{"formula": "Mn2ZnN", "sg": "Cmcm", "xc": "r²SCAN", "incompressibility [GPa]": 101}
{"formula": "CdIn4Sb4S", "sg": "R3m", "xc": "r²SCAN", "incompressibility [GPa]": 45}
{"formula": "rhombohedral Ti3VS6", "sg": "R-3", "xc": "r²SCAN", "incompressibility [GPa]": 69}
{"formula": "rhombohedral V2Mo2O11", "sg": "R-3m", "xc": "r²SCAN+rVV10", "incompressibility [GPa]": 67}
{"formula": "tetragonal SrPtSn3", "sg": "I4mm", "xc": "r²SCAN", "incompressibility [GPa]": 70}
{"formula": "monoclinic Sn5Se7", "sg": "P21/m", "xc": "r²SCAN", "incompressibility [GPa]": 14}
{"formula": "orthorhombic Rb2SiAs2", "sg": "Ibam", "xc": "r²SCAN", "incompressibility [GPa]": 21}
{"formula": "rhombohedral rubidium hexafluoroarsenate (RbAsF6)", "sg": "R-3", "xc": "r²SCAN+rVV10", "incompressibility [GPa]": 23}
{"formula": "monoclinic Ag5Al3", "sg": "C2/m", "xc": "r²SCAN", "incompressibility [GPa]": 106}
{"formula": "orthorhombic K2MnSe2", "sg": "Ibam", "xc": "r²SCAN+rVV10", "incompressibility [GPa]": 26}
{"formula": "epsilon-FeSi", "sg": "P213", "experiment": "bulk modulus = 172 GPa (B20, powder, X-ray diffraction in multianvil apparatus)", "xc": "GGA-PBEsol", "incompressibility [GPa]": 239}
{"formula": "stannite-type CCdTS", "xc": "r²SCAN+rVV10", "incompressibility [GPa]": 75}
{"formula": "trigonal terbium oxyselenide (Tb2O2Se)", "sg": "P-3m1", "xc": "r²SCAN+rVV10", "incompressibility [GPa]": 125}
{"formula": "monoclinic Sn5O6", "sg": "P21/c", "xc": "r²SCAN+rVV10", "incompressibility [GPa]": 34}
{"formula": "rhombohedral ZrGeO3", "sg": "R-3", "xc": "r²SCAN+U+rVV10", "incompressibility [GPa]": 43}
{"formula": "RbBaMn4As4", "sg": "P4/mmm", "xc": "r²SCAN", "incompressibility [GPa]": 35}
{"formula": "Ba4InBi4", "sg": "P42/nmc", "xc": "r²SCAN", "incompressibility [GPa]": 28}
{"formula": "tetragonal Ba2HfS4", "sg": "I4/mmm", "xc": "r²SCAN+rVV10", "incompressibility [GPa]": 64}
{"formula": "perovskite TbGaO3", "xc": "r²SCAN", "incompressibility [GPa]": 202}
{"formula": "triclinic Cu6Zn2Ge", "sg": "P-1", "xc": "r²SCAN", "incompressibility [GPa]": 139}
{"formula": "tetragonal sodium cyanamide (Na2CN2)", "sg": "I4/mmm", "xc": "r²SCAN", "incompressibility [GPa]": 36}
{"formula": "CaTe", "sg": "F-43m", "experiment": "CaTe (NaCl type, Fm-3m): bulk modulus = 42 GPa (mean cation polyhedral modulus, equals crystal's by symmetry)", "xc": "r²SCAN+rVV10", "incompressibility [GPa]": 28}
{"formula": "tetragonal Tl2MnSnTe4", "sg": "I-42m", "xc": "r²SCAN", "incompressibility [GPa]": 23}
{"formula": "γ-zinc orthophosphate", "xc": "r²SCAN", "incompressibility [GPa]": 82}
{"formula": "cubic Tb4CoAg", "sg": "F-43m", "xc": "r²SCAN", "incompressibility [GPa]": 62}
{"formula": "LiGaSi2O6 clinopyroxene", "sg": "C2/c", "xc": "r²SCAN+rVV10", "incompressibility [GPa]": 134}
{"formula": "Ca3Ni4B4N3", "sg": "I4/mmm", "xc": "r²SCAN", "incompressibility [GPa]": 152}
{"formula": "LiCaCrF6", "sg": "P-31c", "xc": "r²SCAN+U", "incompressibility [GPa]": 71}
{"formula": "tetragonal ScSnO", "sg": "P4/nmm", "xc": "GGA-PBEsol", "incompressibility [GPa]": 86}
{"formula": "tetragonal Ta8Ir", "sg": "I4/mmm", "xc": "r²SCAN+rVV10", "incompressibility [GPa]": 227}
{"formula": "rhombohedral BaCu2Ga", "sg": "R-3m", "xc": "r²SCAN", "incompressibility [GPa]": 56}
{"formula": "ZnCrN2", "sg": "Pna21", "xc": "r²SCAN", "incompressibility [GPa]": 181}